Simulation summary

[r2SCAN] delta-WN in P-6m2: V/N = 10.2 Å³/atom; vs observed: volume 10.23 Å³/atom (diffraction)
[MACE-MPA-0 (machine-learned potential)] indium gallium aluminum oxide (InGa2AlO6) in R3, -0.5% biaxial strain in the (0001) plane: V/N = 10.3 Å³/atom
[PET-MAD-S 1.6 (machine-learned potential)] Co3NiSi8 in Cmmm: V/N = 12.5 Å³/atom
[r²SCAN+D3(BJ)] 2H-copper indium oxide: V/N = 13.5 Å³/atom; vs observed: CuInO2 (R-3m): volume 13.60 Å³/atom (diffraction)
[r2SCAN] HgMnTe2 in Cm: V/N = 33.4 Å³/atom
[PET-OMAD-S+D3(BJ) (machine-learned potential)] hafnium molybdenum oxide (HfMoO5) in Pm, +3% uniaxial strain along [100]: V/N = 13.4 Å³/atom
[GFN1-xTB (tight binding)] Si2GeN4 in P21/m, +2.4% biaxial strain in the (100) plane: V/N = 12.2 Å³/atom
[AM05] magnesium scandium carbide (MgSc2C2) in P-6m2, -0.5% biaxial strain in the (0001) plane: V/N = 15.3 Å³/atom
[r²SCAN+rVV10] PbTeO3 in P21/m, -1% uniaxial strain along [010]: V/N = 17.0 Å³/atom; vs observed: unstrained PbTeO3 (C2/c): volume 17.79 Å³/atom (diffraction)
[PET-MAD-S 1.6 (machine-learned potential)] ordered In0.5Ga0.5Se in I222, -1% biaxial strain in the (001) plane: V/N = 25.8 Å³/atom
[PET-MAD-S 1.6 (machine-learned potential)] Zr-Nb compound Zr7Nb2 in P-6m2: V/N = 22.0 Å³/atom
[PET-OMat-S (machine-learned potential)] In2NP in P3m1, +0.8% biaxial strain in the (10-10) plane: V/N = 21.2 Å³/atom
[PBE] AsIn3PSb in Imm2, +0.75% biaxial strain in the (100) plane: V/N = 31.0 Å³/atom
[PBE] In2PSbSr in P63mc, +1% uniaxial strain along [0001]: V/N = 31.2 Å³/atom
[MACE-MPA-0 (machine-learned potential)] Cd3HgSe4 in Pm: V/N = 30.5 Å³/atom
[PBEsol] MgZnSe2 in R3m: V/N = 24.2 Å³/atom
[rigid-ion Morse (force field)] ordered Sn0.25Ge0.75O2 in Cmmm, -1.5% uniaxial strain along [001]: V/N = 9.9 Å³/atom
[PET-OMat-S (machine-learned potential)] V-Sn compound VSn2 in P6422: V/N = 19.8 Å³/atom; vs observed: VSn2 (Fddd): volume 20.24 Å³/atom (diffraction)
[PET-OMAD-S (machine-learned potential)] L12 Au3Cu, +2% uniaxial strain along [001]: V/N = 15.7 Å³/atom; vs observed: unstrained Au3Cu (Pm-3m): volume 15.76 Å³/atom (diffraction)
[PBEsol] W-Mo-Ni-Ir compound WMoNi5Ir in Amm2: V/N = 12.1 Å³/atom
[r2SCAN] tin silicide (Sn5Si7) in Cm, -1% biaxial strain in the (001) plane: V/N = 25.4 Å³/atom
[PET-MAD-S 1.6+D3(BJ) (machine-learned potential)] Li8SnO6 in R-3: V/N = 8.5 Å³/atom; vs observed: volume 8.77 Å³/atom (diffraction)
[rev-vdW-DF2] zirconium tantalum carbide (ZrTaC2) in R-3m, +1.2% uniaxial strain along [0001]: V/N = 11.9 Å³/atom
[PBE+U] manganese copper fluoride (Mn5CuF12) in Cmmm: V/N = 13.3 Å³/atom